Task: estimate the r²SCAN result for PbTi2Sc (Cmcm).
Answer: shear modulus 52 GPa and Young's modulus 130 GPa

Q: What does r2SCAN+U give for Ca3Mg2FeC6O18 (P-1)?
A: The shear modulus is 42 GPa and the Young's modulus is 111 GPa.

Q: What does r²SCAN give for SnCd2SiAs4 (I-4)?
A: The shear modulus is 30 GPa and the Young's modulus is 76 GPa.

Task: estimate the r2SCAN+rVV10 result for Cd4TeSe3 (P-43m).
Answer: shear modulus 14 GPa and Young's modulus 39 GPa

Task: estimate the r²SCAN result for Ni4AlGe3 (R3).
Answer: shear modulus 47 GPa and Young's modulus 127 GPa

As measured, CaF2 (Fm-3m) has a shear modulus of 41.8 GPa (fluorite, isotropic polycrystalline average) and a Young's modulus of 96 GPa.
Task: estimate the r2SCAN+rVV10 result for fluorite CaF2.
Answer: shear modulus 45 GPa and Young's modulus 117 GPa

Task: estimate the r²SCAN result for HfLuN2 (R-3m).
Answer: shear modulus 179 GPa and Young's modulus 428 GPa

Q: What does r²SCAN give for Hf3PN (Cmcm)?
A: The shear modulus is 120 GPa and the Young's modulus is 298 GPa.

In experiments on ZrO2 (Fm-3m), the Young's modulus is 210 GPa (cubic). In experiments on ZrO2 (monoclinic, P21/c), the shear modulus is 96.3 GPa (polycrystal, 298 K).
Task: estimate the r2SCAN+rVV10 result for cubic ZrO2 (Fm-3m).
Answer: shear modulus 117 GPa and Young's modulus 306 GPa

As measured, Y2Si2O7 (C2/m) has a shear modulus of 65 GPa. As measured, Y2Si2O7 (beta (type C), C2/m) has a Young's modulus of 188 GPa (ceramic, 300 K, nanoindentation).
Q: What does r²SCAN give for α-Y2Si2O7 (P-1)?
A: The shear modulus is 56 GPa and the Young's modulus is 148 GPa.

Q: What does r2SCAN+U give for MnO2 (Fd-3m)?
A: The shear modulus is 76 GPa and the Young's modulus is 185 GPa.

Q: What does r²SCAN give for Ga4As3P (P-43m)?
A: The shear modulus is 50 GPa and the Young's modulus is 123 GPa.

Q: What does r²SCAN give for SrIn2O4 (Fd-3m)?
A: The shear modulus is 31 GPa and the Young's modulus is 86 GPa.

Q: What does r2SCAN+U give for V2TiLi2O6 (C2/m)?
A: The shear modulus is 63 GPa and the Young's modulus is 157 GPa.

Task: estimate the r²SCAN result for Ti4BN2 (Cmcm).
Answer: shear modulus 148 GPa and Young's modulus 365 GPa

Task: estimate the r²SCAN result for Cd3ZnO4 (Pmn21).
Answer: shear modulus 21 GPa and Young's modulus 59 GPa

Task: estimate the r²SCAN result for HfMn2 (P63/mmc).
Answer: shear modulus 91 GPa and Young's modulus 207 GPa

Q: What does r2SCAN+rVV10 give for Y5TeSe4 (C2/m)?
A: The shear modulus is 35 GPa and the Young's modulus is 92 GPa.

Q: What does r2SCAN+rVV10 give for TlTeI3 (P1)?
A: The shear modulus is 4 GPa and the Young's modulus is 12 GPa.

Task: estimate the r2SCAN+rVV10 result for CdAg2SiSeS3 (Pc).
Answer: shear modulus 14 GPa and Young's modulus 39 GPa

Task: estimate the r²SCAN result for Ti3Ga3C (Fd-3m).
Answer: shear modulus 88 GPa and Young's modulus 219 GPa

Q: What does r2SCAN+rVV10 give for AlGe2As (I-42d)?
A: The shear modulus is 43 GPa and the Young's modulus is 106 GPa.

Q: What does r²SCAN give for InAu2Y2 (P4/mbm)?
A: The shear modulus is 35 GPa and the Young's modulus is 92 GPa.

Q: What does r²SCAN give for CuPdF4 (C2/m)?
A: The shear modulus is 23 GPa and the Young's modulus is 64 GPa.

Task: estimate the r²SCAN result for beta-Li3AsO4.
Answer: shear modulus 41 GPa and Young's modulus 103 GPa

Task: estimate the r²SCAN result for Zr2GeTe (R3m).
Answer: shear modulus 59 GPa and Young's modulus 148 GPa

Q: What does r²SCAN give for MoTa (Pm-3m)?
A: The shear modulus is 80 GPa and the Young's modulus is 217 GPa.

Q: What does r2SCAN+rVV10 give for Nb2Se (P4/nmm)?
A: The shear modulus is 47 GPa and the Young's modulus is 118 GPa.

Q: What does r²SCAN give for pyrochlore Ru2Cd2O7?
A: The shear modulus is 90 GPa and the Young's modulus is 231 GPa.

Task: estimate the r²SCAN result for Sc5SeS4 (R-3m).
Answer: shear modulus 56 GPa and Young's modulus 142 GPa

Q: What does r²SCAN give for Al4CdAs4S (Imm2)?
A: The shear modulus is 38 GPa and the Young's modulus is 97 GPa.

Q: What does r²SCAN give for ZnCd3Se4 (P-43m)?
A: The shear modulus is 18 GPa and the Young's modulus is 48 GPa.